Q: What does HSE06 give for a neutral vacancy on the Al sublattice (VAl) in MgIrCuAl in F-43m, cubic (32-atom cell) (remark: doubtful)?
A: The density of states within about 0.4 eV of the Fermi level is 0.230 states/eV per atom.

Task: estimate the LDA result for a neutral interstitial N atom (N_i) in BaYCo4P4 in P4/mmm, tetragonal (40-atom cell, from the pure elements) (remark: doubtful: it includes the strain energy of another functional's geometry).
Answer: defect formation energy -0.63 eV

Q: What does AM05 give for a Pb dopant on an In site (PbIn) in AuCu4In in F-43m, cubic (1 in 4) (remark: doubtful: it includes the strain energy of another functional's geometry)?
A: The substitution energy is 0.71 eV.

Q: What does PBEsol+DMFT give for RuB2 in Pmmn?
A: The largest lasting moment of a d shell in the paramagnet is 0.047 μB, the largest instantaneous moment of a d shell is 1.503 μB and the mass enhancement of the quasiparticles is 1.072.

Q: What does LDA give for a Ga dopant on a Sn site (GaSn) in Mg2SnZnO4 in Pm, monoclinic (1 in 4) (remark: doubtful: it includes the strain energy of another functional's geometry)?
A: The substitution energy is -0.32 eV.

Q: What does rVV10 give for P substituting for S (4-fold site) in Bi2OS2 in Cmme (1 in 12)?
A: The calculated widest gap near the Fermi level is 0.544 eV and the calculated gap between filled and empty levels is 0.000 eV.
Measurements on Bi2OS2 (P4/nmm) find an optical gap of 0.99 eV (from a Tauc plot that assumes a direct transition, at an unstated temperature, by diffuse reflectance, on a powder).

Q: What does PBEsol give for the (11-20) facet of BeCd3S2Te2 in R3m, rhombohedral (4.2 Å film)?
A: The surface energy is 0.26 J/m².

Task: estimate the r2SCAN result for U2PN2 in I4/mmm, tetragonal.
Answer: volume 16.6 Å³ per atom

Task: estimate the rev-vdW-DF2 result for W2V2S5Se3 in P3m1, trigonal.
Answer: density of states within about 0.4 eV of the Fermi level 0.284 states/eV per atom, spin polarisation near the Fermi level -21.48 % and largest spin moment on one atom 0.781 μB

Q: What does PBEsol give for TiWP2 in P-3m1?
A: The density of states within about 0.4 eV of the Fermi level is 0.441 states/eV per atom.

Task: estimate the PBEsol result for the (100) facet of ErTiGe in P4/nmm, tetragonal (4.0 Å film).
Answer: surface energy 1.42 J/m²

Task: estimate the HSE06 result for the (11-20) facet of MgPbSnSe3 in P3m1, trigonal (8.3 Å film).
Answer: calculated band gap 1.95 eV

Q: What does rev-vdW-DF2 give for the (001) facet of Ba4AgGe in C2/c, monoclinic (9.2 Å film) (remark: doubtful: it includes the strain energy of another functional's geometry)?
A: The surface energy is 0.50 J/m².

Task: estimate the r2SCAN result for V4AgAuS8 in Cm.
Answer: mean distance from Au to its 2 nearest neighbours 2.312 Å and mean distance from Ag to its 2 nearest neighbours 2.337 Å

Task: estimate the TM result for an In dopant on a Zn site (InZn) in La5Zn2Sn in I4/mcm, tetragonal (1 in 8).
Answer: density of states within about 0.4 eV of the Fermi level 1.240 states/eV per atom

Task: estimate the HSE06 result for a (001)-oriented slab of Ni2PtF8 (about 8 Å thick (on the ordered crystal's own axes), with Cl for the outermost F).
Answer: calculated band gap 3.29 eV

Q: What does WC give for the (100) facet of VNi in P4/nmm, tetragonal (8.8 Å film)?
A: The work function is 3.70 eV.

Task: estimate the r2SCAN result for Ti substituting for Co in C15 NbCo2 in Fd-3m (1 in 16).
Answer: lattice constant a 6.721 Å, mean distance from the doped site to its 6 nearest neighbours 2.374 Å and change in volume per atom 2.234 %

Q: What does HSEsol give for the (10-10) facet of ZrRhAs in P-62m, hexagonal (17.2 Å film) (remark: doubtful: the cell's symmetry or starting geometry may have kept it from a lower structure)?
A: The density of states within about 0.2 eV of the Fermi level is 0.353 states/eV per atom.

Q: What does HSE06 give for a neutral vacancy on the As sublattice (VAs) (site 2 of 3) in La4As3Se in P2/c, monoclinic (32-atom cell, from the pure elements) (remark: doubtful: it includes the strain energy of another functional's geometry)?
A: The defect formation energy is 4.19 eV.

Task: estimate the LDA result for the (110) facet of Y5PtZn4 in P4/mmm, tetragonal (5.0 Å film).
Answer: calculated band gap 0.00 eV

Q: What does WC give for a Si dopant on a P site (SiP) in CuGa3P2Se2 in P-4m2, tetragonal (25% Si)?
A: The calculated widest gap near the Fermi level is 0.594 eV and the calculated gap between filled and empty levels is 0.000 eV.

Q: What does r2SCAN give for SrIrCoSi2 in I-4m2, tetragonal?
A: The volume is 17.3 Å³ per atom.

Task: estimate the HISS result for the (100) surface of K2HgGeSe4 in I-42m (11.9 Å film) (remark: doubtful: it includes the strain energy of another functional's geometry).
Answer: surface energy 0.20 J/m²

Q: What does r2SCAN give for Ba4PdSeI2 in P2/m?
A: The density of states within about 0.4 eV of the Fermi level is 0.686 states/eV per atom.

Q: What does rev-vdW-DF2 give for the (110) facet of BaAgAsTe3 in P21/m, monoclinic (7.8 Å film)?
A: The ionization potential is 4.29 eV.

Task: estimate the r2SCAN result for HfNbAg in P4/nmm, tetragonal.
Answer: density of states within about 0.2 eV of the Fermi level 0.756 states/eV per atom

Task: estimate the vdW-DF result for Li2PdZnO4 in P2/m, monoclinic.
Answer: shear modulus (Hill average) 52.69 GPa, Young's modulus (Hill average) 135.6 GPa, Poisson's ratio (Hill average) 0.286, longitudinal speed of sound in a polycrystal 5.867 km/s, transverse speed of sound in a polycrystal 3.209 km/s and elastic Debye temperature 492.4 K

Task: estimate the PET-OMat-S (machine-learned potential) result for Zr2TiPt4Si4 in Immm, orthorhombic.
Answer: volume 16.3 Å³ per atom

Q: What does TASK give for a Mn dopant on an Ir site (MnIr) in NaPbIrH6 in F-43m, cubic (1 in 4)?
A: The calculated widest gap near the Fermi level is 2.117 eV and the calculated gap between filled and empty levels is 0.000 eV.

Q: What does optB86b-vdW give for a Ga dopant on a Ge site (GaGe) in ZrRh3Ge2 in P63/mmc, hexagonal (1 in 12)?
A: The density of states within about 0.4 eV of the Fermi level is 0.364 states/eV per atom.

Q: What does r2SCAN give for a neutral vacancy on the O sublattice (VO) in double perovskite Ba2CdWO6 in Fm-3m, cubic (30-atom cell)?
A: The calculated widest gap near the Fermi level is 1.416 eV and the calculated gap between filled and empty levels is 1.327 eV.